DFT results

compound, symmetry, case, theory, remark, result, experiment
MgZnSiO₄, C2/m, "Si-site B (B_{Si}), 1 in 4", hybrid DFT (HSE06), -, calculated width of the largest electronic gap close to EF 4.074 eV; calculated occupied-unoccupied gap 1.111 eV; net spin magnetisation per cell 1 Bohr magnetons; largest single-site spin moment (m_max) 0.375 Bohr magnetons, -
HfS₃ (hafnium sulfide), P2₁/m, "Hf-site Zr (Zr_{Hf}), 1 in 12", DD-RSH-CAM, -, calculated width of the largest electronic gap close to EF 2.282 eV; calculated occupied-unoccupied gap 2.282 eV, "undoped HfS3 (monoclinic P2_1/m, P21/m): band gap 2.45 eV (single crystal, UV-VIS absorption)"
stannite Cu₂ZnGeSe₄, I4̄2m, "Cu-site Fe (Fe_{Cu}), 1 in 8", hybrid DFT (HSE06), "doubtful: the moment doesn't fit the electron count, so bands are partly filled on this k-mesh", calculated width of the largest electronic gap close to EF 0.614 eV; calculated occupied-unoccupied gap 0.000 eV; net spin magnetisation per cell 3.75 Bohr magnetons; largest single-site spin moment (m_max) 3.508 Bohr magnetons, undoped Cu2ZnGeSe4 (phase not stated): band gap 1.6 eV (direct)
SrCa4S5, C2/m, "neutral Li interstitial, 30-atom cell", BLYP, -, calculated width of the largest electronic gap close to EF 2.548 eV; calculated occupied-unoccupied gap 0.000 eV, -
ordered GeS₀.₅Te₀.₅, R3m, -, DFT (PBEsol), -, calculated width of the largest electronic gap close to EF 0.329 eV; calculated occupied-unoccupied gap 0.329 eV, -
Tl₂Au₄S₃ (thallium gold sulfide), Pmmn, "neutral S-on-Au antisite defect (S_{Au}) (site 1 of 2), 36-atom cell", hybrid DFT (HSE06), -, calculated width of the largest electronic gap close to EF 1.028 eV; calculated occupied-unoccupied gap 0.631 eV; net spin magnetisation per cell 1 Bohr magnetons; largest single-site spin moment (m_max) 0.270 Bohr magnetons, undoped Tl2Au4S3 (phase not stated): band gap 1.63 eV (direct)
Pb₄Cd₃S₅Te₂, P1, "neutral Pb vacancy (V_{Pb}) (site 2 of 4), 28-atom cell", hybrid DFT (HSE06), -, calculated width of the largest electronic gap close to EF 1.335 eV; calculated occupied-unoccupied gap 0.000 eV, -
InGa2P3, Pmn21, "C substituting for P (next to 1 Ga and 3 In), 1 in 12", mBJ, -, calculated width of the largest electronic gap close to EF 1.857 eV; calculated occupied-unoccupied gap 0.000 eV, -
ordered Sn₀.₅Ge₀.₅O, P4/nmm, "Sn-site In (In_{Sn}), 1 in 8", hybrid DFT (HSE06), -, calculated width of the largest electronic gap close to EF 0.373 eV; calculated occupied-unoccupied gap 0.238 eV; net spin magnetisation per cell 1 Bohr magnetons; largest single-site spin moment (m_max) 0.133 Bohr magnetons, -
Ta3NbO10, Cm, "N substituting for O (site 8 of 8), 10% N", evGW@r²SCAN, -, calculated width of the largest electronic gap close to EF 2.792 eV; calculated occupied-unoccupied gap 2.792 eV, -
Tl₂TeCl₂Br₄, C2/m, "Tl-site In (In_{Tl}), 1 in 8", r²SCAN0, -, calculated width of the largest electronic gap close to EF 3.628 eV; calculated occupied-unoccupied gap 3.628 eV, -
FrCuCl₃ (francium copper chloride), C2/c, -, hybrid DFT (HSE06), doubtful, calculated width of the largest electronic gap close to EF 2.824 eV, -
Mg₃Cd₃S₂Se₄, P3m1, -, vdW-DF-C09, -, calculated width of the largest electronic gap close to EF 1.163 eV; calculated occupied-unoccupied gap 1.163 eV, -
BaS₂ (barium sulfide), C2/c, "S-site Se (Se_{S}), 1 in 16", HSE06@PBE, -, calculated width of the largest electronic gap close to EF 2.508 eV; calculated occupied-unoccupied gap 2.508 eV, "BaS2 (C2/c): optical gap 2.7 eV (give or take 0.1, taken as an indirect gap, at room temperature, from a Tauc plot of transmittance, on a polycrystalline film)"
cubic perovskite TlMnCl3, Pm-3m, -, r²SCAN+rVV10, -, calculated width of the largest electronic gap close to EF 3.566 eV; calculated occupied-unoccupied gap 3.566 eV, -
ordered Ga₀.₆₂₅Al₀.₃₇₅As₀.₁₂₅Sb₀.₈₇₅, Pmm2, -, hybrid DFT (HSE06), -, calculated width of the largest electronic gap close to EF 0.892 eV; calculated occupied-unoccupied gap 0.892 eV, -
HgZn7SeTe7, Pm, -, M08-HX, -, calculated width of the largest electronic gap close to EF 4.027 eV; calculated occupied-unoccupied gap 4.027 eV, -
hexagonal HgO, -, "Hg-site Zn (Zn_{Hg}), 1 in 12", GW (G0W0@r²SCAN), -, calculated width of the largest electronic gap close to EF 2.453 eV; calculated occupied-unoccupied gap 2.453 eV, undoped HgO (Pnma): band gap 1.9 eV (powder)
La3NbO7, C2221, "Sn substituting for Nb, 1 in 4", r²SCAN0, doubtful, calculated width of the largest electronic gap close to EF 3.131 eV, undoped La3NbO7 (phase not stated): band gap 3.9 eV (powder)
SiP, P3̄m1, "Si-site In (In_{Si}), 1 in 18", HSE06+D3(BJ), -, calculated width of the largest electronic gap close to EF 0.375 eV; calculated occupied-unoccupied gap 0.000 eV, undoped SiP (Cmc21): band gap 1.71 eV
ordered Ga₀.₇₅Al₀.₂₅As₀.₈₇₅Sb₀.₁₂₅, Pmm2, -, DFT (r2SCAN), -, calculated width of the largest electronic gap close to EF 1.006 eV; calculated occupied-unoccupied gap 1.006 eV, -
Bi₃SbS₂Te₄, Pm, "Sb-site P (P_{Sb}), 1 in 4", M05, -, calculated width of the largest electronic gap close to EF 1.772 eV; calculated occupied-unoccupied gap 1.772 eV, -
In₂GaP₂As, Cm, "neutral In-on-Ga antisite defect (In_{Ga}) (next to 3 As and 1 P), 36-atom cell", DFT (r2SCAN), -, calculated width of the largest electronic gap close to EF 0.868 eV; calculated occupied-unoccupied gap 0.868 eV, -
ordered CdSiP₀.₅As₁.₅, C2, "P-site S (S_{P}), 1 in 4", hybrid DFT (HSE06), -, calculated width of the largest electronic gap close to EF 1.285 eV; calculated occupied-unoccupied gap 0.000 eV, -